Simulation summary

With r²SCAN+rVV10, we obtain for BaCdS₂ in Pmc2₁ a bulk modulus B0 of 43 GPa.
With r²SCAN+D4, we obtain for C₄S₂F₁₂ in P2₁/c a magnetization M of 0.00 μB/atom.
With r²SCAN+rVV10, we obtain for BiInTe in Pnma a G-modulus of 15 GPa and a Young's modulus of 37 GPa.
Calculations on Mn₂Co₃Si in P3̄m1 with r2SCAN yield a G-modulus of 129 GPa and a Young's modulus of 326 GPa.
With r2SCAN, we obtain for FeB-type TiB(102) surface a surface energy σ of 2.99 J m⁻².
With r2SCAN, we obtain for D022 VPt3 in I4/mmm a ρ of 17.92 g/cm3, a formation energy with respect to competing phases of -17 meV/atom, a cohesive energy of 5.95 eV atom⁻¹ and a D(EF) of 0.72 per eV per atom.
With r2SCAN, we obtain for dehydrated hemimorphite (Zn₄Si₂O₇(OH)₂) a magnetization M of 0.00 μB/atom.
Calculations on Sc₇Rh₂Se₂ in Imm2 with r²SCAN+rVV10 yield a volume of 20.0 A^3/atom.
Calculations on Na₂ZnO₂ in P2₁/c with r2SCAN yield a ρ of 3.69 g/cm3, a formation energy with respect to competing phases of -4 meV/atom and a cohesive energy of 3.40 eV atom⁻¹.
Experiment gives SrAgP (P63/mmc) a volume of 23.09 Å³/atom (diffraction). Calculations on SrAgP in P6₃/mmc with AFQMC on the volume (with the RPA's size correction) yield an AFQMC bulk modulus of 60.3 GPa, an equilibrium volume V0 from auxiliary-field QMC of 23.01 A^3/atom and a relative change in cell volume on going from DFT to auxiliary-field QMC of 0.3 %.
Calculations on xanthiosite (Ni3(AsO4)2) in P21/c (double counting: following, bands: r2scan, kelvin: 600) with r²SCAN+DMFT at 600 K yield a DMFT fractional weight of one magnetic ion species in the states at the poorer gap edge of 0.00 %.
With r2SCAN, we obtain for YCoNi(011) surface in Imma a surface energy σ of 1.47 J m⁻².